{"compound": "In3P2As", "space_group": "Imm2", "system": "(010) surface, 19.2 Å film", "method": "RPBE", "IP [eV]": 4.88}
{"compound": "NiSi2", "space_group": "Fm-3m", "system": "(111) surface, 12.6 Å film", "method": "WC", "remark": "doubtful: it includes the strain energy of another functional's geometry", "specific surface energy [J/m²]": 1.18}
{"compound": "rock-salt AgBr", "system": "neutral silver vacancy, supercell of 32 atoms, under silver-rich conditions", "method": "LDA", "remark": "doubtful: it includes the strain energy of another functional's geometry", "ΔE_f [eV]": 0.03}
{"compound": "CuTe", "space_group": "Fm-3m, no. 225", "system": "(1 1 0) facet, film 9.5 angstroms in thickness", "method": "PBEsol", "specific surface energy [J/m²]": 0.63}
{"compound": "Ge2Sb2Te5", "space_group": "Cm, no. 8", "system": "(0 1 0) facet, film 9.0 angstroms in thickness", "method": "optB88-vdW", "remark": "doubtful", "electron work function [eV]": 4.70, "experimental value": "Ge2Sb2Te5 (metastable rock salt, Fm-3m): work function = 5.1 eV (film, (111) face, laser photoemission)"}
{"compound": "ZrPtSe3Te", "space_group": "P3m1", "system": "neutral Zr interstitial, 24-atom cell, from the pure elements", "method": "r2SCAN+D3(BJ)", "ΔE_f [eV]": -1.51}
{"compound": "In2GaTe4", "space_group": "P3m1, no. 156", "system": "sheet, 1L", "method": "PBE+D3(BJ)", "remark": "doubtful", "electron work function [eV]": 4.05}
{"compound": "MnFePdSi", "space_group": "F-43m", "method": "MACE-MPA-0 (machine-learned potential)", "volume [A^3/atom]": 12.7}
{"compound": "ZrN", "space_group": "I4/mmm, no. 139", "system": "neutral zirconium vacancy, 32-atom supercell at +3% equibiaxial strain parallel to (001), Zr-rich growth conditions", "method": "PET-OMAD-S (machine-learned potential)", "ΔE_f [eV]": 3.79}
{"compound": "ZnO", "system": "(110) film, thickness ~9 Å, Fe replacing the outermost Zn atoms", "method": "LDA", "electron work function [eV]": 4.03}
{"compound": "SrPbBa2Ti4O12", "space_group": "I4/mmm", "method": "PBEsol", "formation energy [eV atom⁻¹]": -3.02}
{"compound": "In2GaAl3N6", "space_group": "P31m, no. 157", "system": "zinc dopant on an indium site, 1 of 6 replaced", "method": "PBE+D3", "remark": "doubtful: it includes the strain energy of another functional's geometry", "substitution energy [eV]": 0.70}
{"compound": "PbBi", "space_group": "P4/mmm", "system": "(110) surface, 12.5 Å film", "method": "PBE", "electron work function [eV]": 3.84}
{"compound": "NaBiSSe", "space_group": "R3m", "system": "(11-20) surface, 6.1 Å film", "method": "PET-OMat-S (machine-learned potential)", "specific surface energy [J/m²]": 0.53}
{"compound": "NiFe", "system": "(001) film, ≈8-Å-thick layer, film plane {311} in the underlying cubic frame, outermost Fe exchanged for Ru", "method": "PBEsol", "electron work function [eV]": 4.88}
{"compound": "Al3Ag", "space_group": "Pm-3m, no. 221", "method": "PBE+D3(BJ)", "remark": "doubtful", "average DOS within approximately ±0.4 eV of the Fermi level [states/eV per atom]": 0.398}
{"compound": "MoN", "space_group": "P63/mmc, no. 194", "system": "(11-20) facet, film 7.1 angstroms in thickness", "method": "PBEsol", "specific surface energy [J/m²]": 2.69}
{"compound": "Sn2SSe3", "space_group": "Pm, no. 6", "system": "neutral tin antisite on the selenium site (site 2 of 3), relative to the pure elements, supercell of 24 atoms", "method": "PBE+D3(BJ)", "ΔE_f [eV]": 0.97}
{"compound": "BiSbS3", "space_group": "P21/m, no. 11", "method": "PBE+D3(BJ)", "average layer spacing d_avg [Å]": 9.106}
{"compound": "W", "system": "(110) film, thickness ~13 Å, Ag replacing the outermost W atoms", "method": "PBEsol", "electron work function [eV]": 4.60}
{"compound": "W3S5Se", "space_group": "Cm, no. 8", "method": "PBE+D3(BJ)", "remark": "doubtful", "effective mass of electrons [m0]": 0.52}
{"compound": "Mg2SnSiN4", "space_group": "I-4, no. 82", "system": "(1 0 0) facet, film 11.8 angstroms in thickness", "method": "HSE06", "computed bandgap [eV]": 0.58}
{"compound": "B2 KI", "method": "r2SCAN+D4", "remark": "doubtful: it includes the strain energy of another functional's geometry", "formation energy [eV atom⁻¹]": -1.81, "experimental value": "KI (NaCl type, Fm-3m): formation enthalpy = -327.6 kJ/mol (298 K)"}
{"compound": "CdZnTe2", "space_group": "I-42d, no. 122", "system": "(1 1 0) facet, film 6.7 angstroms in thickness", "method": "PBEsol", "E_vac − E_CBM [eV]": 3.69}
{"compound": "Ge", "system": "(0 0 1) facet, film thickness: 10.1 Å, termination: H", "method": "PBEsol", "E_vac − E_CBM [eV]": 3.60}
{"compound": "Sc3In", "system": "(111) film, thickness ~8 Å, Al replacing the outermost In atoms", "method": "PBEsol", "average DOS within approximately ±0.2 eV of the Fermi level [states/eV per atom]": 1.541}
{"compound": "CaAl2CGe", "space_group": "P3m1, no. 156", "method": "PBE", "length of lattice vector a [Å]": 3.846, "lattice constant c [Å]": 6.775}
{"compound": "TaNbC2", "space_group": "P-6m2, no. 187", "system": "neutral carbon vacancy (next to 6 Nb), relative to the pure elements, supercell of 32 atoms", "method": "PBE", "ΔE_f [eV]": 1.04}
{"compound": "Cu2InScO4", "space_group": "P-3m1", "system": "(11-20) surface, 6.6 Å film", "method": "PBE", "specific surface energy [J/m²]": 0.82}
{"compound": "Y4AgHg2In", "space_group": "R-3m, no. 166", "system": "(11-20) facet, film 7.8 angstroms in thickness", "method": "r2SCAN", "average DOS within approximately ±0.2 eV of the Fermi level [states/eV per atom]": 0.885}
{"compound": "MgHgBr4", "system": "sheet", "method": "PBE", "E_vac − E_CBM [eV]": 4.94}
{"compound": "PdSeS", "space_group": "Pca21, no. 29", "method": "LDA", "remark": "doubtful: it includes the strain energy of another functional's geometry", "formation energy [eV atom⁻¹]": -0.33}